{"compound": "Fe3Pt", "space_group": "I4/mmm", "method": "r²SCAN", "volume per atom [Å3/atom]": 13.2, "experiment": "Fe3Pt (Pm-3m): volume = 14.49 Å³/atom (diffraction)"}
{"compound": "Cr3Co3B8", "space_group": "Pmm2", "method": "r²SCAN", "net magnetic moment μ [μB per atom]": 0.03}